InGa3Al2N6 [Cm], +1% uniaxial strain along [010] | PBEsol | maximum first-shell bond length around aluminum 1.949 Å | mean transverse strain ε_trans -0.254 %
Al5P4As [Imm2], -3% uniaxial strain along [100] | PET-MAD-S 1.6 (machine-learned potential) | V/N 20.6 Å3/atom
Al3GaN4 [Pm] | PW91 | calculated band gap 3.69 eV; vs experimental value: Al0.75Ga0.25N (alloy, wurtzite, P63mc): band gap 5.25 eV (film, 300 K, deep-UV photoluminescence)
Sn7Si5 [P3m1], -2.4% uniaxial strain along [11-20] | PBEsol | strain energy 2.754 meV per atom | uniaxial stress (tension positive) -1.376 GPa